DFT results

We ran DFT (LDA) on MgBa$_{3}$O (space group #221) and found that its atomic volume is 31.8 A^3/atom.
When ZnPd2Cu (space group Fm-3m) is calculated with AM05, the atomic volume is 13.3 A^3/atom.
We ran SevenNet-l3i5 (machine-learned potential) on In5Al2As4Bi3 (space group R3m) and found that its atomic volume is 32.3 A^3/atom.
When Te (space group #152) (-0.5% uniaxial strain along [0001]) is calculated with DFT (PBEsol) (remark: doubtful: it relaxed to a cell whose proportions differ from the given one's by over 8%), the atomic volume is 32.1 A^3/atom. When unstrained Te (P3121) is measured, the volume is 34.00 Å³/atom (diffraction).
We ran DFT (PBEsol) on Sc$_{2}$S (space group #129) (-0.75% biaxial strain in the (100) plane) and found that its atomic volume is 19.8 A^3/atom.
We ran hybrid DFT (HSE06) on CuCo$_{3}$ (space group #123) and found that its atomic volume is 11.7 A^3/atom.
When Al$_{4}$NAs$_{3}$ (space group #38) (+0.5% biaxial strain in the (001) plane) is calculated with mBEEF, the atomic volume is 19.2 A^3/atom.
When BiCa$_{4}$S$_{2}$I (space group #139) is calculated with MS-PBEl, the atomic volume is 29.9 A^3/atom.
When CGe$_{2}$Pb$_{5}$ (space group #121) is calculated with HISS, the atomic volume is 29.0 A^3/atom.
We ran hybrid DFT (HSE06) on AlSb (space group #194) and found that its atomic volume is 23.1 A^3/atom. As measured, AlSb (F-43m) has a volume of 28.86 Å³/atom (diffraction).
When Mo4Rh (space group R-3m) is calculated with DFT (PBEsol), the atomic volume is 15.1 A^3/atom.
When LaScIn2O6 (space group R-3) (+0.8% uniaxial strain along [11-20]) is calculated with r2SCAN+rVV10, the atomic volume is 15.1 A^3/atom.
When Cu$_{2}$SrTe$_{2}$ (space group #139) (+2.4% uniaxial strain along [100]) is calculated with BLYP, the atomic volume is 27.1 A^3/atom.
When GaCdAsS (space group #160) is calculated with DFT (r2SCAN), the atomic volume is 23.9 A^3/atom.
When Pd$_{2}$MgSr (space group #166) is calculated with DFT (r2SCAN), the atomic volume is 23.2 A^3/atom.
When GaFe (space group #221) is calculated with DFT (LDA), the atomic volume is 11.3 A^3/atom. Experiment gives GaFe (R-3m) a volume of 13.33 Å³/atom (diffraction).